DFT results

Formula & Symmetry & Case & Functional & Remark & Formation enthalpy [eV atom⁻¹] & lab value \\
\hline
S1 Se3 Sn1 Zr1 & - & 2D sheet & GGA-PBEsol & - & -0.82 & - \\
trigonal vanadium tin platinum selenide (VSn$_{2}$PtSe$_{8}$) & P3m1 & - & DFT-LDA & doubtful: it includes the strain energy of another functional's geometry & -0.36 & - \\
rhombohedral titanium boride (TiB$_{3}$) & R$\bar{3}$m & - & GGA-PBEsol & - & -0.60 & - \\
YAgCuSn & F-43m & - & rSCAN & - & -0.35 & - \\
tetragonal Fe$_{9}$Co$_{2}$Mn intermetallic & P4/mmm & - & HSE & - & -0.09 & - \\
triclinic Sc1 Se1 Te1 & P$\bar{1}$ & - & r²SCAN & - & -1.30 & - \\
monoclinic cobalt vanadium rhodium selenide (CoVRhSe$_{4}$) & Cm & - & PET-OMat-S (machine-learned potential) & - & -0.45 & - \\
cubic gold antimonide (Au$_{3}$Sb) & Pm$\bar{3}$m & - & MS-PBEl & - & 0.04 & - \\
triclinic Cd1 Cu2 Ge1 S3 Se1 & P1 & P1 order with 50% unlike pairs & DFT-LDA & doubtful: it includes the strain energy of another functional's geometry & -0.42 & - \\
wadsleyite (Mg$_{2}$SiO$_{4}$) & - & - & MACE-MPA-0 (machine-learned potential) & - & -2.91 & formation enthalpy -2147 kJ/mol, or -3.179 eV/atom (powder, 298 K, drop-solution calorimetry) \\
trigonal Hf3 Si2 Te2 Zr1 & P3m1 & - & DFT-LDA & doubtful: it includes the strain energy of another functional's geometry & -0.83 & - \\
rhombohedral Mg1 Pb3 S3 Se1 & R3m & - & AM05 & - & -0.67 & - \\
trigonal sodium silver lanthanum phosphide (NaAg$_{2}$LaP$_{2}$) & P$\bar{3}$m1 & - & vdW-DF2 & - & -0.67 & - \\
orthorhombic Ta$_{3}$Pd intermetallic & Cmmm & - & rev-vdW-DF2 & doubtful: it includes the strain energy of another functional's geometry & -0.16 & - \\
trigonal HfMn$_{3}$Zn$_{8}$ intermetallic & P3m1 & - & MACE-MPA-0 (machine-learned potential) & - & -0.02 & - \\
cubic MnAu$_{2}$Sn intermetallic & Fm$\bar{3}$m & - & GGA-PBEsol & - & 0.00 & - \\
TiPt2S3Se3 & R3 & - & HSE & doubtful: it includes the strain energy of another functional's geometry & -0.70 & - \\
triclinic Li$_{4}$H$_{16}$Sb$_{3}$PC$_{4}$O$_{12}$ & P1 & - & GGA-PBEsol & doubtful: it includes the strain energy of another functional's geometry & -0.90 & - \\
monoclinic Ag2 C2 N2 O1 S1 & Pm & - & SevenNet-l3i5+D3(BJ) (machine-learned potential) & - & 0.01 & - \\
orthorhombic Na3 Sb1 Te4 & Cmmm & - & GGA-PBEsol & - & -0.46 & - \\
monoclinic C$_{2}$H$_{6}$Mg & P2$_{1}$/c & - & MACE-MPA-0 (machine-learned potential) & doubtful: it includes the strain energy of another functional's geometry & -0.15 & - \\
tetragonal Sc$_{4}$CoAg$_{3}$ intermetallic & P4/mmm & - & GGA-PBEsol & - & -0.30 & - \\
monoclinic lead selenide (Pb$_{2}$Se$_{3}$) & C2/c & - & r²SCAN & doubtful: it relaxed to a cell whose proportions differ from the given one's by over 8% & -0.46 & - \\
trigonal gallium aluminum antimonide (GaAl$_{2}$Sb$_{3}$) & P3m1 & P3m1 order with 17% unlike pairs & HSE & - & -0.26 & - \\